Within r2SCAN, RbSm3Hf4Sb2Te2O24 (space group P-3) is found to have a V/N of 14.6 Å3/atom.
hexagonal Pt2Cr2N (space group P63/mmc, #194) was studied in PBEsol, where its bulk elastic modulus equals 308 GPa.
Within r2SCAN, trigonal NiY2 (space group P3m1, #156) is found to have a ρ of 5.32 g/cm^3, an energy above the convex hull of competing phases of 57 meV atom⁻¹, an E_coh of 4.50 eV atom⁻¹ and an electronic density of states at the Fermi level N(EF) of 1.16 per eV per atom.
Within r2SCAN+U, tetragonal chromium orthoniobate (space group I41md, #109) is found to have a bulk elastic modulus of 223 GPa. As measured, CrNbO4 (alloy, P42/mnm) has a bulk modulus of 180 GPa.
NbGaAl2 (space group I-4m2) was studied in r2SCAN, where its V/N equals 15.6 Å3/atom.
galenobismutite (Bi2PbS4) was studied in HSE06 with spin-orbit coupling, where its computed VBM–CBM gap equals 1.11 eV.
Within r2SCAN+rVV10, rhombohedral Bi7Li6Te14 (space group R-3, #148) is found to have a V/N of 30.0 Å3/atom.
rhombohedral V2Al6ScBe2CsO18 (space group R-3m, #166) was studied in HSE06, where its computed VBM–CBM gap equals 4.52 eV.
tetragonal NiGeTeO6 (space group P42nm, #102) was studied in HSE06, where its magnetic moment per atom equals 0.00 μB per atom.
Within DD-r2SCANH with spin-orbit coupling, monoclinic MgSrTe2 (space group P2/m, #10) is found to have a computed VBM–CBM gap of 2.99 eV.
Within r2SCAN, orthorhombic Hf6Sc4RbCsN12 (space group Pmma, #51) is found to have an elastic shear modulus of 105 GPa and a Young's modulus E of 262 GPa.
Within HSE06, trigonal Zn2BaN2 (space group P-3m1, #164) is found to have a computed direct gap Eg^dir of 1.82 eV, a computed band gap in the presence of spin-orbit coupling of 1.81 eV, a ρ of 6.70 g/cm^3 and an energy above the convex hull of competing phases of 156 meV atom⁻¹.